Simulation summary

crystal & space group & system & method & result & expt. \\
\hline
ordered Sc$_{0.375}$In$_{0.375}$Al$_{0.25}$N & No. 10 & -2% uniaxial strain along [010] & HSE06 hybrid DFT & calculated smallest direct gap 3.421 eV & - \\
ordered MgBr$_{0.5}$I$_{1.5}$ & No. 6 & -1.5% uniaxial strain along [010] & HSE06+D3 & calculated smallest direct gap 4.528 eV; energy relative to the unstrained cell 1.115 meV/atom; uniaxial stress, positive in tension -0.704 GPa & - \\
Mg$_{2}$BeHg$_{3}$Te$_{6}$ & No. 156 & on the lattice of Mg2BeCd3Te6 & HSE06 hybrid DFT & calculated smallest direct gap 0.750 eV & - \\
Li$_{2}$HgSiSe$_{2}$Te$_{2}$ & No. 42 & - & HSE06 hybrid DFT & calculated smallest direct gap 1.360 eV & - \\
Ba$_{2}$SrO$_{3}$ & No. 63 & at 3 GPa & DD-RSH-CAM & calculated smallest direct gap 5.360 eV & - \\
Na2ZrO3 & C2/c & - & PBEsol+U & calculated smallest direct gap 3.782 eV & - \\
ordered Cd$_{0.6}$Zn$_{0.4}$S$_{0.8}$Te$_{0.2}$ & No. 160 & - & r2SCAN0 & calculated smallest direct gap 2.092 eV & - \\
wurtzite ZnSe & P63mc & +2% biaxial strain in the (11-20) plane & HSE06 hybrid DFT & calculated smallest direct gap 2.208 eV & unstrained ZnSe (wurtzite, P63mc): band gap 2.8 eV \\
CaAl$_{2}$S$_{4}$ & No. 97 & - & rSCAN & calculated smallest direct gap 4.121 eV & CaAl2S4 (Fddd): optical gap 4.83 eV (at 13 K, by optical absorption, on a single crystal) \\
InGaS$_{3}$ & No. 36 & +0.75% biaxial strain in the (010) plane & HSE12+SOC & calculated smallest direct gap 3.106 eV & unstrained InGaS3 (P61): band gap 2.73 eV (imaging spectroscopic ellipsometry) \\
Ti3GeO8 & C2/m & - & DD-r2SCANH & calculated smallest direct gap 3.272 eV & - \\
Na$_{2}$YBiTe$_{3}$Se & No. 6 & +1% biaxial strain in the (010) plane & HSE06 hybrid DFT & calculated smallest direct gap 2.235 eV & - \\
CaAg$_{2}$SnTe$_{4}$ & No. 121 & - & HSE06 hybrid DFT & calculated smallest direct gap 1.357 eV; hole mass (harmonic mean over directions) 0.361 m_e & - \\
Te2As2Se & R-3m & - & HSE06+D3 & calculated smallest direct gap 0.858 eV & - \\
MgLu$_{2}$GeO$_{6}$ & No. 146 & -2.4% biaxial strain in the (0001) plane & HSE06 hybrid DFT & calculated smallest direct gap 6.430 eV & - \\
AlB$_{2}$N$_{3}$ & No. 36 & at 4 GPa & GW (G0W0 from r2SCAN) & calculated smallest direct gap 6.533 eV & - \\